First-principles data

We ran PET-OMAD-S (machine-learned potential) on a (11-20)-oriented ZnSiN2 surface (R3m) (4.6 Å slab) and found that its surface energy σ is 1.49 J/m2.

We ran DFT-PBE on the iron platinum nickel boride Fe2PtNiB2 (Fmm2) and found that its N(E) within ~0.4 eV of EF is 0.732 states/eV per atom, its electron spin polarization in an energy window around EF is -32.73 % and its maximum spin magnetic moment on a single atom is 2.130 μ_B.

We ran rev-vdW-DF2 on iodine incorporated on the selenium sublattice in WMoSe2Te2 (P-6m2) (sublattice concentration 1/8) and found that its theoretical largest gap near EF is 0.486 eV and its theoretical HOMO-LUMO gap is 0.000 eV.

We ran HSEsol on Ge2HfSiN4O2 (P1) and found that its theoretical VBM–CBM gap is 4.20 eV.

We ran DFT-r2SCAN on P substituting for C in TiTaC2 (R-3m) (1 in 14) and found that its substitution energy is 1.64 eV.

When a neutral silver-on-nickel antisite defect in 3R-AgNiO2 (28-site supercell) is calculated with DFT-PBE, the mean radial displacement of the defect's first coordination shell (positive outward) is 0.221 angstrom and the largest displacement of a host atom is 0.233 angstrom.

We ran DFT-PBE on InGa2Al2As2P3 (Cm) and found that its electron effective mass is 0.09 m₀.

We ran HSEsol on the indium gallium aluminum phosphide In2Ga2AlP5 (R3m) and found that its theoretical VBM–CBM gap is 1.57 eV.

When the (0001) surface of hexagonal WSi2 (P6222) (4.4 Å film) is calculated with DFT-r2SCAN, the mean NN distance is 2.528 angstrom, the slab thickness d between the centres of the outermost atoms is 2.405 angstrom and the minimum distance between any two atoms is 2.528 angstrom.

When a (010)-oriented SnGe2N4 surface (P21/m) (4.8 Å slab) is calculated with DFT-r2SCAN, the electron affinity χ is 5.77 eV.

In experiments on Si2N2O (Cmc21), the formation enthalpy is -887.5 kJ/mol (sinoite, 298.15 K). When Si2N2O (Cmc21) is calculated with DFT-PBE (remark: doubtful: it includes the strain energy of another functional's geometry), the formation energy from the elements is -1.64 eV/atom.

When bismuth incorporated on the antimony sublattice (site 2 of 2) in hexagonal GeSb4Te7 (sublattice concentration 1/16) is calculated with r2SCAN+rVV10 (remark: doubtful: it includes the strain energy of another functional's geometry), the substitution energy is -0.32 eV.

When antimony incorporated on the platinum sublattice in a sheet of platinum selenide PtSe2 (sublattice concentration 1/12) is calculated with DFT-r2SCAN (remark: doubtful: a missing or small moment may come from starting with too little spin, or none), the work function Φ is 4.64 eV.

When Sn substituting for Al in MgAu2Al (P63/mmc) (1 in 8) is calculated with DFT-PBEsol (remark: doubtful: it includes the strain energy of another functional's geometry), the substitution energy is 0.84 eV.

We ran DFT-PBEsol on Te substituting for Cl (site 2 of 2) in Mg4AsCl5 (P31m) (1 in 15) and found that its a is 7.600 angstrom, its c is 5.152 angstrom, its average nearest-neighbor distance at the 3-coordinate dopant site is 2.744 angstrom and its relative change in mean atomic volume is 3.524 %.

We ran DFT-r2SCAN on a neutral indium-on-arsenic antisite defect in InAlAsSb (R3m) (28-site supercell) and found that its mean radial displacement of the defect's first coordination shell (positive outward) is 0.214 angstrom and its largest displacement of a host atom is 0.344 angstrom.

When a (100)-oriented In2SeS surface (Pmn21) (6.0 Å slab) is calculated with PBEsol+D3, the electron affinity χ is 4.65 eV.

When a (0001)-cut slab of Y (approximately 11 Å thick, with La on the outermost Y sites) is calculated with DFT-PBEsol, the N(E) within ~0.2 eV of EF is 1.888 states/eV per atom.

When the (010) surface of HfWCo2Si2 (Pmc21) (7.1 Å film) is calculated with DFT-PBE, the work function Φ is 3.90 eV.

We ran HSE06@PBE on the (111) facet of strontium hydride SrH2 (Fm-3m) (10.2 Å slab) and found that its theoretical VBM–CBM gap is 2.60 eV.

We ran DFT-PBEsol on a (110)-cut slab of niobium oxide NbO (approximately 8 Å thick, with Sb on the outermost Nb sites) and found that its N(E) within ~0.2 eV of EF is 0.335 states/eV per atom.

We ran AM05 on a (010)-oriented baddeleyite-type HfO2 surface (10.4 Å slab) (remark: doubtful: it includes the strain energy of another functional's geometry) and found that its surface energy σ is 2.59 J/m2.

As measured, AgCrSe2 (R3m) has a volume of 20.66 Å³/atom (4 K, diffraction). When AgCrSe2 (R3m) is calculated with DFT-PBE, the volume per atom is 21.4 Å³/atom.

We ran DFT (LDA) on indium incorporated on the molybdenum sublattice in WMoO2S2 (P-6m2) (at a (0001) biaxial strain of -1% (ordered structure's axes), site fraction 1/4) (remark: doubtful: it includes the strain energy of another functional's geometry) and found that its substitution energy is 4.19 eV.